First-principles data

## Li<sub>2</sub>AuGe in F-43m
r2SCAN meta-GGA results
shear modulus μ: 35 GPa
Young's modulus of elasticity: 90 GPa

## Al<sub>3</sub>CrO<sub>6</sub> in R-3
r2SCAN+U results
shear modulus μ: 151.7 GPa
Young's modulus of elasticity: 379 GPa

## Mo<sub>3</sub>Al<sub>8</sub> in C2/m
r2SCAN meta-GGA results
shear modulus μ: 116 GPa
Young's modulus of elasticity: 278 GPa

## Y<sub>2</sub>Ni<sub>2</sub>Hg in Cmmm
r2SCAN meta-GGA results
shear modulus μ: 33 GPa
Young's modulus of elasticity: 89 GPa

## VCrPtGa in F-43m
r2SCAN meta-GGA results
shear modulus μ: 49 GPa
Young's modulus of elasticity: 131 GPa

## LaMg<sub>2</sub>Ni<sub>7</sub>B<sub>2</sub> in R-3m
r2SCAN meta-GGA results
shear modulus μ: 61 GPa
Young's modulus of elasticity: 159 GPa

## Be11C4N2 in P3m1
r2SCAN+rVV10 results
shear modulus μ: 77 GPa
Young's modulus of elasticity: 206 GPa

## YOs<sub>4</sub>B<sub>4</sub> in P4<sub>2</sub>/nmc
DFT (PBE) results
shear modulus μ: 101 GPa
Young's modulus of elasticity: 270 GPa

## Li<sub>2</sub>BeO<sub>2</sub> in I-42d
r2SCAN meta-GGA results
shear modulus μ: 82.3 GPa
Young's modulus of elasticity: 197 GPa

## Gd2CH2 in P-3m1
r2SCAN meta-GGA results
shear modulus μ: 61 GPa
Young's modulus of elasticity: 151 GPa

## LuNi2 Laves phase in Fd-3m
r2SCAN meta-GGA results
shear modulus μ: 58.7 GPa
Young's modulus of elasticity: 155 GPa

## W<sub>2</sub>Ni<sub>3</sub>B in P6<sub>3</sub>/mmc
r2SCAN meta-GGA results
shear modulus μ: 123 GPa
Young's modulus of elasticity: 324 GPa

## orthorhombic TiNiSi in Pnma
DFT (PBE) results
shear modulus μ: 104 GPa
Young's modulus of elasticity: 261 GPa

## beta-BaZn<sub>2</sub>As<sub>2</sub> in I4/mmm
r2SCAN meta-GGA results
shear modulus μ: 28 GPa
Young's modulus of elasticity: 71 GPa

## HgF<sub>2</sub> in Fm-3m
r2SCAN meta-GGA results
shear modulus μ: 19 GPa
Young's modulus of elasticity: 53 GPa

## Rb<sub>2</sub>Ti(BO<sub>3</sub>)<sub>2</sub> in R-3m, spin-unpolarized
r2SCAN+rVV10 results
shear modulus μ: 43.8 GPa
Young's modulus of elasticity: 113 GPa

## NdPtCuGe2 in P4/nmm
DFT (PBE) results
shear modulus μ: 41 GPa
Young's modulus of elasticity: 109 GPa

## CaAl<sub>2</sub> in P6/mmm
r2SCAN meta-GGA results
shear modulus μ: 41 GPa
Young's modulus of elasticity: 95 GPa
observed: CaAl2 (Fd-3m): Young's modulus = 85.5 GPa (nanoindentation)

## Th<sub>3</sub>B<sub>2</sub>C<sub>3</sub> in P2/m
r2SCAN meta-GGA results
shear modulus μ: 81 GPa
Young's modulus of elasticity: 200 GPa

## BaSr<sub>2</sub>Ti<sub>2</sub>O<sub>7</sub> in I4/mmm, spin-unpolarized
r2SCAN meta-GGA results
shear modulus μ: 90 GPa
Young's modulus of elasticity: 225 GPa

## BaPbF6 in R-3
r2SCAN meta-GGA results
shear modulus μ: 24 GPa
Young's modulus of elasticity: 60 GPa

## Sc<sub>2</sub>Ni<sub>2</sub>Ge in P4/mbm
r2SCAN meta-GGA results
shear modulus μ: 40 GPa
Young's modulus of elasticity: 108 GPa

## AgIrTe2 in Fd-3m
r2SCAN meta-GGA results
shear modulus μ: 20 GPa
Young's modulus of elasticity: 56 GPa

## Pt<sub>2</sub>Sn<sub>4</sub>Bi<sub>3</sub> in R-3m
r2SCAN meta-GGA results
shear modulus μ: 16 GPa
Young's modulus of elasticity: 44 GPa

## Ni<sub>6</sub>Zn<sub>2</sub>B in P-3m1
r2SCAN meta-GGA results
shear modulus μ: 65 GPa
Young's modulus of elasticity: 174 GPa

## SrZn<sub>2</sub> in P6/mmm
r2SCAN meta-GGA results
shear modulus μ: 16 GPa
Young's modulus of elasticity: 41 GPa

## WMn<sub>2</sub> in Fd-3m
DFT (PBE) results
shear modulus μ: 125 GPa
Young's modulus of elasticity: 329 GPa

## TiNbRu<sub>2</sub> in P4/mmm
DFT (PBE) results
shear modulus μ: 71 GPa
Young's modulus of elasticity: 193 GPa

## Ti<sub>3</sub>Co<sub>7</sub>B<sub>2</sub> in R-3m
DFT (PBE) results
shear modulus μ: 88.8 GPa
Young's modulus of elasticity: 235 GPa

## monoclinic Ag₃AuTe₂ in Pc, No. 7
r2SCAN+rVV10 results
shear modulus μ: 10.6 GPa
Young's modulus of elasticity: 28.6 GPa

## LuPt<sub>2</sub>In in Imm2
r2SCAN meta-GGA results
shear modulus μ: 23 GPa
Young's modulus of elasticity: 65 GPa

## CeNi<sub>2</sub>Al<sub>3</sub> in P6/mmm
r2SCAN meta-GGA results
shear modulus μ: 78 GPa
Young's modulus of elasticity: 190 GPa